formula & symmetry & system & method & remark & calculated band gap [eV] & expt. \\
\hline
MgCdS2 & Amm2 & - & r2SCAN & - & 2.32 & - \\
ZnTiF6 & Fm-3m & at 16 GPa & evGW0@r²SCAN & - & 10.08 & - \\
AgTa$_3$ & Cmmm & at 8 GPa & HSE06 & - & 0.00 & - \\
AuNi$_4$Mn & P-1 & on the lattice of MnPd4Au & HSE03 & - & 0.00 & - \\
Ni$_2$CoTa & P4/mmm & - & r2SCAN & - & 0.00 & - \\
FePSe$_4$ & C2/m & - & PBEsol+DMFT & - & 0.00 & - \\
BiInBa$_2$P & P2$_1$/m & at 0.5 GPa & HSE06 & - & 0.00 & - \\
Tl$_6$Pd & P4/mmm & on the lattice of PdIn6 & HSE12s+SOC & - & 0.00 & - \\
scheelite-type PbWO4 & I41/a & +1% uniaxial strain along [001], other dimensions held & HSE06 & - & 4.58 & unstrained PbWO4 (I41/a): optical gap 3.8 eV (Urbach fit of room-temperature absorption edge) \\
AgPb2As3 & Cc & on the lattice of AgGe2As3 & HSE06 & - & 0.00 & - \\
Ag$_5$ZrMg$_4$ & P4/mmm & - & HSE06 & - & 0.00 & - \\
FeIr$_5$Ta$_2$ & Amm2 & - & PBEsol+DMFT & - & 0.00 & - \\
BaRh2Sn & Pmmn & - & OFR2 & - & 0.00 & - \\
Co$_4$Ir$_3$ & Immm & at 9 GPa & PBEsol+DMFT & - & 0.00 & - \\
Hg$_2$AuAg$_3$O$_8$ & P-1 & - & GW (G0W0 from HSE06) & - & 2.24 & - \\
Mg$_2$GeO$_4$ & I-42d & -3% biaxial strain in the (001) plane & TASK & - & 5.67 & Mg2GeO4 (spinel, Fd-3m): optical gap 5.1 eV (film, spectroscopic ellipsometry) \\
Mn$_7$Ir & Fm-3m & +1% uniaxial strain along [001] & MVS & - & 0.00 & - \\
Pt$_2$Cu$_3$Fe$_4$ & Imm2 & on the lattice of Fe4Pd3Pt2 & r2SCAN & - & 0.00 & - \\
NbTaCN & Cm & - & PBEsol & - & 0.00 & - \\
WTeO$_6$ & P6/mmm & - & PBE0@PBE & - & 2.57 & - \\
VTe$_2$ & Pnnm & - & PBEsol+DMFT & not the ground state & 0.00 & - \\
GaZn$_2$Y$_3$ & P-3m1 & +0.8% biaxial strain in the (0001) plane & HSE06 & - & 0.00 & - \\
ordered NbSn$_{1.5}$Ge$_{0.5}$ & Fdd2 & - & r2SCAN & - & 0.00 & - \\
SnSi$_7$C$_3$Ge$_5$ & R3m & +1.5% shear strain between [1-100] and [11-20] & GFN1-xTB (tight binding) & - & 0.00 & - \\
TiPbO$_3$ & Amm2 & - & GW (G0W0 from PBE) & - & 3.71 & - \\
rock-salt SnTe & Fm-3m & +1.5% uniaxial strain along [111] & TM & - & 0.00 & unstrained SnTe (rock salt, Fm-3m): band gap 0.18 eV \\
Cu$_4$W$_3$NbTi$_4$ & Amm2 & - & HSE12s & - & 0.00 & - \\
C8H8Br4 & P21/c & - & r²SCAN+D3(BJ) & - & 3.50 & - \\
Pt$_3$Fe$_2$Mn$_5$ & P4/mmm & - & HSE06 & - & 0.00 & - \\
C$_{18}$H$_4$I$_4$N$_4$S$_4$ & P-1 & at 2 GPa & MS1 & - & 1.57 & - \\
Rb2KAs & P63/mmc & +0.5% biaxial strain in the (0001) plane & HSE06 & - & 0.48 & - \\
ZrHf$_4$BN$_4$ & I4/m & - & r2SCAN & - & 0.00 & - \\